Computed values

GGA-PBE run on LaRh₃Ga₂ (space group P6/mmm), +2% biaxial strain in the (0001) plane finished: calculated energy gap = 0.0 eV
MACE-MPA-0 (machine-learned potential) run on MoFe₂Al (space group I4/mmm), +2.25% biaxial strain in the (001) plane finished: volume per atom = 13 Å^3/atom
GGA-PBE run on Sn₅ZnSSe₅ (space group Pm) finished: formation energy = -0.4 eV atom⁻¹
DFT-LDA run on Li₂F (space group P3̄m1) finished: DOS near E_F (about ±0.2 eV) = 0.134 states/eV per atom
HSEsol run on Mg₃ZnO₄ (space group Pm3̄m), +0.75% shear strain between [001] and [110] finished: calculated energy gap = 4.1 eV
r2SCAN meta-GGA run on bcc Fe (space group Im-3m) finished: total magnetic moment per atom = 2.7 Bohr magnetons per atom [observed: saturation moment per atom 2.2 μB (bcc)]
GGA-PBEsol run on Co2NF (space group R3m) finished: volume per atom = 11 Å^3/atom
GGA-PBE run on Li8ZrO6 (space group R-3) finished: calculated energy gap = 5.1 eV
PET-OMat-S (machine-learned potential) run on PdAg₅Sn₂ (space group Pmm2) finished: lowest Γ-point phonon frequency excluding acoustic modes (imaginary reported as negative) = 27.81 cm-1
GGA-PBEsol run on CsCl-type nickel monoaluminide, -1% uniaxial strain along [110] finished: volume per atom = 12 Å^3/atom [observed: unstrained NiAl (Pm-3m): volume 11.96 Å³/atom (diffraction)]
GGA-PBE run on LaAgPb₅ (space group P4/mmm), +1.5% biaxial strain in the (001) plane, other dimensions held finished: calculated energy gap = 0.0 eV
DFT-LDA run on Au₂CoSn (space group Fm3̄m) finished: total magnetic moment per atom = 0.2 Bohr magnetons per atom
r2SCAN meta-GGA run on Al₂PAs (space group R3m) (remark: without LO-TO splitting) finished: highest-frequency Γ mode without LO–TO splitting = 422 cm-1
SevenNet-0 (machine-learned potential) run on RuNi2Si6 (space group P-3m1) finished: lowest Γ-point phonon frequency excluding acoustic modes (imaginary reported as negative) = 39.83 cm-1
GGA-PBEsol run on cubic barium titanate (space group Pm3̄m), +1% uniaxial strain along [110] (remark: doubtful) finished: harmonic average of the effective mass of holes over crystal directions = 1.133 m_e
DFT-LDA run on SiGe₉ (space group R3m) finished: volume per atom = 22 Å^3/atom
GGA-PBE run on Ca₃PBi (space group P6̄m2) finished: calculated energy gap = 0.2 eV
PET-OMat-S (machine-learned potential) run on W₄Mo₃ (space group Fmmm) finished: Voigt–Reuss–Hill shear modulus = 131.1 GPa, isotropic Young's modulus in the Voigt–Reuss–Hill (VRH) scheme = 339.1 GPa, ν (Hill average) = 0.294, longitudinal acoustic velocity (polycrystalline average) = 5.442 km s⁻¹, v_t (polycrystal) = 2.940 km s⁻¹, elastic-constant Debye temperature T_D = 387.6 K
GGA-PBEsol run on WTeO₆ (space group P2₁/c) (remark: doubtful) finished: smallest separation between any tungsten atom and another atom = 1.897 Å
r2SCAN+D3(BJ) run on SnCuO2 (space group P4mm) (remark: doubtful: it relaxed to a cell whose proportions differ from the given one's by over 8%) finished: formation energy = -0.9 eV atom⁻¹
r2SCAN meta-GGA run on Fe₃RhN (space group Pm3̄m), +1.6% biaxial strain in the (111) plane, other dimensions held (remark: doubtful) finished: strain energy E_s = 6.136 meV atom⁻¹, mean in-plane normal stress in the tension-positive convention = 5.076 GPa
GGA-PBEsol run on β-PdZn (space group P4/mmm) finished: volume per atom = 14 Å^3/atom [observed: volume 14.06 Å³/atom (diffraction)]
GGA-PBEsol run on carbon (C) (space group Fd3̄m) finished: orientationally averaged electronic relative permittivity ε_r,∞ = 5.873, directionally averaged long-wavelength refractive index = 2.424, birefringence (n_e − n_o) = 0.000 [observed: electronic permittivity 5.66 (diamond), refractive index 2.42 (diamond, at 514.5 nm); C (graphite, P63/mmc): size of the birefringence 0.5 (single crystal)]
GGA-PBE run on GaAlAsBi (space group Pmm2) finished: formation energy = -0.1 eV atom⁻¹
DFT-LDA run on SiGe (space group R3̄m), +1.5% uniaxial strain along [0001] finished: volume per atom = 21 Å^3/atom
GGA-PBEsol run on PtAgCu₄ (space group Pm), +0.5% biaxial strain in the (001) plane finished: cell parameter a = 4.447 Å, unit-cell edge length b = 2.752 Å, unit-cell parameter c = 6.389 Å, mass per unit volume = 11.88 g/cm³, average nearest-neighbor distance = 2.548 Å, minimum distance from Pt to its nearest neighbors = 2.598 Å
HSE06 hybrid DFT run on Al₈AsPSb₆ (space group Amm2), +3.6% shear strain between [001] and [100] finished: calculated energy gap = 1.4 eV
GGA-PBE run on CuAlCr4S8 (space group F-43m), +2% uniaxial strain along [111], other dimensions held finished: total magnetic moment per atom = 0.9 Bohr magnetons per atom
GGA-PBEsol run on L10 PdNi finished: cell parameter a = 2.660 Å, unit-cell parameter c = 3.559 Å, mass per unit volume = 10.88 g/cm³, average nearest-neighbor distance = 2.590 Å
SevenNet-l3i5 (machine-learned potential) run on Ba₂HfReO₆ (space group P4/mmm) finished: Voigt–Reuss–Hill shear modulus = 77.01 GPa, isotropic Young's modulus in the Voigt–Reuss–Hill (VRH) scheme = 201.0 GPa, C11 = 299.5 GPa, C12 = 118.4 GPa, C13 = 104.2 GPa, C33 = 293.1 GPa
r2SCAN+rVV10 run on Heusler MnPd₂Sb finished: total magnetic moment per atom = 1.1 Bohr magnetons per atom [observed: saturation moment per atom 1.1 μB (L2_1 Heusler)]
GGA-PBE run on NiAg₂Hg (space group C2/m), -0.8% biaxial strain in the (100) plane finished: volume per atom = 17 Å^3/atom